## NbMoAg₂Al₄ [P4̄m2, No. 115]
HSE12s results
volume: 16 Å³ per atom

## pyrochlore-type scandium pyrosilicate, (111) in-plane biaxial strain of -2%
rigid-ion Morse (force field) results
volume: 10 Å³ per atom
experimental value: unstrained Sc2Si2O7 (C2/m): volume 11.47 Å³/atom (diffraction)

## La₂PdZnAs₂O₂ [P4̄m2, No. 115], +1.6% strain along the [100] axis, no transverse cell relaxation
r2SCAN results
density of states within about 0.2 eV of the Fermi level: 0.445 states/eV per atom

## TiAgZnIn [Cmm2]
HSE06 results
density of states within about 0.4 eV of the Fermi level: 0.419 states/eV per atom

## TiNbMoRu [F4̄3m, No. 216]
PBEsol results
density of states within about 0.2 eV of the Fermi level: 0.761 states/eV per atom
mean Fermi velocity: 4.116 10⁵ m/s
shear modulus (Hill average): 98.01 GPa
Young's modulus (Hill average): 257.3 GPa
elastic constant C11: 409.2 GPa
elastic constant C12: 138.8 GPa

## CsRb2Au3 [P4/mmm]
r2SCAN results
hole mass (harmonic mean over directions): 0.190 m_e

## WMoRuNi [Pmmm]
r2SCAN results
volume: 14 Å³ per atom

## monoclinic AlNbO4 [C2/m], +2% biaxial strain in the (001) plane, other dimensions held
r2SCAN results
energy relative to the unstrained cell: 12.97 meV/atom
mean in-plane stress, positive in tension: 8.405 GPa

## ordered Mg₀.₅Zn₀.₅O [Pmmn, No. 59], (100) in-plane biaxial strain of +2%
PBEsol results
volume: 10 Å³ per atom

## Cu₂InBSe₄ [I4̄, No. 82]
GW (G₀W₀@r2SCAN) results
calculated band gap: 1.3 eV

## Ru₂CuAl₃ [Cmmm, No. 65], at 5 gigapascals
SOGGA results
density of states within about 0.2 eV of the Fermi level: 0.308 states/eV per atom

## RuPtGeSi [Pmc21]
PBEsol results
lowest optical phonon at the zone centre (negative if imaginary): 85.80 cm⁻¹

## Ca₂AlSi₃ [Imm2, No. 44]
PET-OMat-S (machine-learned potential) results
lowest optical phonon at the zone centre (negative if imaginary): 79.01 cm⁻¹

## CdAs2 [I4122], -1.5% biaxial strain in the (110) plane
r2SCAN results
remark: without LO-TO splitting
top optical phonon: 259 cm⁻¹

## Fr₂K₂OCl₂ [I4/mmm, No. 139]
HSE06 results
calculated band gap: 2.2 eV

## Ca₂LaNbO₆ [I4/m, No. 87]
PBEsol results
mean electron mass: 0.93 electron masses

## SrMn₂P₂ [P3̄m1, No. 164], fixed CaMn₂P₂ cell
r2SCAN results
net moment: 1.2 μB per atom

## Mg₂Si (dimagnesium silicide) [Fm3̄m, No. 225], (110) in-plane biaxial strain of +1.5%
HSE06 results
density: 1.954 g/cm³
mean distance to the nearest neighbour: 2.750 Å
shortest distance from Si to its first shell of neighbours: 2.750 Å
longest distance from Si to its first shell of neighbours: 2.783 Å
strain normal to the (110) plane: -0.589 %
experimental value: unstrained Mg2Si (Fm-3m): density 1.94 g/cm³ (300 K)

## In₂Ga₂PAs₃ [R3m, No. 160], (101̄0) in-plane biaxial strain of +3%
PET-OMAD-S (machine-learned potential) results
remark: without LO-TO splitting
top optical phonon: 300 cm⁻¹

## RbK₂P [Fm3̄m, No. 225]
BEEF-vdW results
energy of formation: -0.2 eV per atom

## AgCuAl₂Se₄ [I4̄2m, No. 121]
HSE06 results
calculated smallest direct gap: 1.783 eV
hole mass (harmonic mean over directions): 0.425 m_e

## Hg₂SnSiAs₄ [I4̄, No. 82], under biaxial strain of +2% in the (001) plane, other dimensions fixed
PET-MAD-S 1.6 (machine-learned potential) results
energy relative to the unstrained cell: 8.645 meV/atom
mean in-plane stress, positive in tension: 2.514 GPa

## CsNaHgS₂ [I4̄m2, No. 119]
PBEsol0 results
calculated band gap: 2.4 eV

## ordered Zn₀.₅Hg₀.₅Te [P3m1, No. 156]
r2SCAN results
calculated band gap: 0.4 eV

## Ti₅HfN₆ [P3̄m1, No. 164]
PBEsol results
energy of formation: -1.9 eV per atom

## TaNb₂W₃ [Amm2, No. 38]
HSE06 results
lowest optical phonon at the zone centre (negative if imaginary): 149.1 cm⁻¹

## Ga₂Al₂As₃Sb [C2, No. 5], (001) in-plane biaxial strain of -3%
PBEsol results
lowest optical phonon at the zone centre (negative if imaginary): 65.00 cm⁻¹

## ordered AuTe₀.₅S₀.₅ [Cmc2₁, No. 36]
HSE06 results
remark: doubtful: it relaxed to a cell whose proportions differ from the given one's by over 8%
density of states within about 0.4 eV of the Fermi level: 0.136 states/eV per atom

## RuIr₃ [Cmmm, No. 65]
rev-vdW-DF2 results
calculated band gap: 0.0 eV

## Nb₄Ir₄Ga₂BiSb [I4̄, No. 82]
MACE-MPA-0 (machine-learned potential) results
energy of formation: -0.4 eV per atom

## GeAs₂Te₄ [R3̄m, No. 166]
CAM-B3LYP results
calculated band gap: 1.9 eV

## In5Al3Sb8 [Cm]
PBEsol results
bulk modulus: 46 GPa